Simulation summary

| crystal | symmetry | system | theory | remark | result | experiment |
|---|---|---|---|---|---|---|
| CaGa₂Se₄ | Cccm, #66 | - | r2SCAN | - | orientationally averaged electronic relative permittivity ε_r,∞ 6.208; polarization-averaged long-wavelength refractive index 2.492 | - |
| Sr₂ScSbO₆ | C2/m, #12 | - | r2SCAN | doubtful | hole conductivity effective mass (directional harmonic mean) 1.942 m_e | - |
| SrMg₂H₆ | P4/mmm, #123 | - | optB86b-vdW | - | mean atomic volume 12.7 Å³ per atom | - |
| GaAl4N5 | Imm2 | - | r2SCANh | - | calculated energy band gap 4.43 eV | - |
| ordered LaPtSb₀.₂₅As₀.₇₅ | Imm2, #44 | - | r2SCAN | without LO-TO splitting | highest-frequency Γ mode without LO–TO splitting 223 cm-1 | - |
| 4H hexagonal Ag | - | ε_[112̄0] = -2.4%, uniaxial | r2SCAN | without LO-TO splitting | highest-frequency Γ mode without LO–TO splitting 167 cm-1 | - |
| KLaO₂ | P6₃/mmc, #194 | - | HSE06+BSE | doubtful | lowest direct exciton binding energy 0.667 eV; lowest optically allowed excitonic transition energy 4.664 eV; n at 589 nm including e–h interaction 1.986 | - |
| Ca2Cd3Se4Te | Cm | - | CAM-B3LYP | - | calculated E_g^dir 4.338 eV | - |
| Li2O | Fm-3m | -1% uniaxial strain along [001] | rigid-ion Morse (force field) | - | mean atomic volume 8.2 Å³ per atom | unstrained Li2O (Fm-3m): volume = 8.26 Å³/atom (diffraction) |
| ordered In₀.₂₅Al₀.₇₅As | I4̄2m, #121 | - | mBEEF | - | mean atomic volume 24.1 Å³ per atom | - |
| Ca₂LaNbO₆ | R3, #146 | biaxial ε_∥ = -2%, (0001) plane | r2SCANh | - | calculated energy band gap 5.07 eV | - |
| rutile-type IrO₂ | - | strained +1.12% in shear between [100] and [001] | LDA | - | calculated energy band gap 0.00 eV | unstrained IrO2 (rutile, P42/mnm): band gap = 0 eV (metallic, no gap) |
| HfPtSi | Pnma, #62 | - | PBEsol | - | K_0 210 GPa | - |
| GeBiSe₃ | R3̄, #148 | - | PET-OMat-S+D3(BJ) (machine-learned potential) | - | lowest zone-center optical phonon frequency (negative if imaginary) 25.76 cm-1 | - |
| ScRhCu₂ | P4/mmm, #123 | - | LDA | - | mean atomic volume 13.3 Å³ per atom | - |
| TiSn₂Se₆ | C2/m, #12 | - | HISS | - | calculated energy band gap 0.72 eV | - |
| ordered SbIn₀.₅Ga₀.₅S₃ | R3, #146 | - | HSE06 | - | hole conductivity effective mass (directional harmonic mean) 0.694 m_e | - |
| AgAlO2 | P3m1 | - | PBEsol | - | lowest zone-center optical phonon frequency (negative if imaginary) -48.26 cm-1; orientationally averaged electronic relative permittivity ε_r,∞ 5.726; polarization-averaged long-wavelength refractive index 2.393; n_e − n_o 0.122 | - |
| YNi₂GeP | I4mm, #107 | - | LDA | - | lowest zone-center optical phonon frequency (negative if imaginary) 116.7 cm-1 | - |
| TiSiO₄ | Cmmm, #65 | - | mBJ | - | electron effective mass 1.13 m_e | - |
| ordered LiTe₀.₂₅S₀.₇₅ | P1, #1 | - | PBEsol+D3(BJ) | - | calculated energy band gap 1.20 eV | - |
| MgMn₃SeTe₃ | C2, #5 | - | PBEsol | - | density 4.791 g cm⁻³; nearest-neighbor distance averaged over all atoms 2.584 angstrom; unit cell dimension a 8.592 angstrom; b-axis length 12.26 angstrom; c 4.285 angstrom; ∠(a, c) of the conventional cell 90.82 deg | - |
| Al₃NPAs | Imm2, #44 | - | r2SCAN | - | heat of formation -0.72 eV atom⁻¹ | - |
| Nb₂MnVPt₄ | Cmmm, #65 | - | HSE06 | - | total magnetic moment per atom 0.56 μB/atom | - |
| Cd5Hg3S8 | P3m1 | - | PET-MAD-S 1.6+D3(BJ) (machine-learned potential) | - | heat of formation -0.64 eV atom⁻¹ | - |
| CdMg₆S₇ | R3m, #160 | - | PBEsol | - | mean atomic volume 22.9 Å³ per atom | - |
| Ge2Sn2S3Te | Amm2 | - | LDA | - | electron effective mass 0.34 m_e | - |
| MoAl | P4/nmm, #129 | - | WC | - | mean atomic volume 15.2 Å³ per atom | - |
| CoPdPt2N | P4/mmm | on the lattice of CoPdNi2N | PBEsol | - | calculated energy band gap 0.00 eV | - |
| GaAlSe3 | R32 | - | rMGGAC | doubtful | electron effective mass 0.13 m_e | - |
| MnSi₂ | P4/mmm, #123 | - | SCAN | - | total magnetic moment per atom 0.28 μB/atom | - |
| ScGaZnO₄ | R3m, #160 | biaxial ε_∥ = -0.75%, (0001) plane | rVV10 | - | mean atomic volume 11.7 Å³ per atom | - |